MoGaSi [Fdd2] by r2SCAN meta-GGA -> net spin moment 0.0 Bohr magnetons per atom
KTi₈Nb₄TlPb₂Sn₃ [C2/m] by r²SCAN+rVV10 -> cell volume per atom 21 A^3/atom
zinc orthotellurate [R3̄] by r²SCAN+rVV10 -> cell volume per atom 11 A^3/atom [expt.: Zn3TeO6 (C2/c): volume = 11.32 Å³/atom (293 K, diffraction)]
Ni₃Pt₁₃Cu₂ [P3̄1m] by r2SCAN meta-GGA -> modulus of rigidity (G) 86 GPa, Young's modulus of elasticity 230 GPa